At the GGA-PBEsol level, TiBe in Pm-3m shows a magnetization M of 0.0 μB per atom.
According to r²SCAN+rVV10, the strontium aluminum antimonide Sr3AlSb3 in No. 64 has a magnetization M of 0.0 μB per atom.
At the r²SCAN level, Ga2GeS in No. 122 shows a magnetization M of 0.0 μB per atom.
According to HSE06+D3, Ag2ZnGeTe4 in No. 82 has a magnetization M of 0.0 μB per atom.
At the rev-vdW-DF2 level, SbSi15F64 in No. 215 (remark: the magnetic order is undecided) shows a magnetization M of 0.0 μB per atom.
At the GGA-PBEsol level, MgAl2GeN4 in No. 121 shows a magnetization M of 0.0 μB per atom.
At the r²SCAN+D4 level, AgP3Se6 in R3 shows a magnetization M of 0.0 μB per atom.
According to r²SCAN0, RhHf7(P2O7)8 in P1 (remark: the magnetic order is undecided) has a magnetization M of 0.0 μB per atom.
At the r²SCAN level, the yttrium aluminum nitride YAlN2 in No. 26 shows a magnetization M of 0.0 μB per atom.
According to r²SCAN+rVV10, Pb15CoTe24 in P1 has a magnetization M of 0.0 μB per atom.
At the GGA-PBEsol level, the strontium copper phosphide Sr2Cu6P5 in No. 139 shows a magnetization M of 0.0 μB per atom.
At the r²SCAN+rVV10 level, the Ca-Cu-Ga compound Ca4CuGa3 in No. 25 shows a magnetization M of 0.0 μB per atom.
At the r²SCAN level, Ca2Mg2Zn15 in R-3m shows a magnetization M of 0.0 μB per atom.
At the r²SCAN level, ZrSnF6 in P2/c shows a magnetization M of 0.0 μB per atom.
Experimentally, SrCoO3 (Pm-3m) has a saturation moment per atom of 0.5 μB (cubic perovskite). According to r²SCAN, cubic perovskite strontium cobaltate in No. 221 has a magnetization M of 0.6 μB per atom.
At the r²SCAN level, the lanthanum molybdenum nitride La2MoN3 in No. 12 shows a magnetization M of 0.0 μB per atom.
At the HSE level, the barium tin oxide BaSn2O5 in No. 62 shows a magnetization M of 0.0 μB per atom.
According to r²SCAN, Rb2AgAsS4 in P-1 has a magnetization M of 0.0 μB per atom.
At the r²SCAN level, the rubidium platinum germanide RbPt4Ge4 in No. 87 shows a magnetization M of 0.0 μB per atom.
According to HSE, La2CoMn6Rh7O24 in R-3 has a magnetization M of 0.0 μB per atom.
At the r²SCAN level, the zirconium aluminum silicide Zr2AlSi in No. 38 shows a magnetization M of 0.0 μB per atom.
According to r²SCAN+rVV10, VTe2 (vanadium(IV) telluride) in No. 12 (remark: the magnetic order is undecided) has a magnetization M of 0.4 μB per atom.
According to r²SCAN+rVV10, the rhodium niobium sulfide RhNb9S20 in No. 2 has a magnetization M of 0.0 μB per atom.
At the r²SCAN level, the scandium aluminum boride ScAl2B6 in No. 191 shows a magnetization M of 0.0 μB per atom.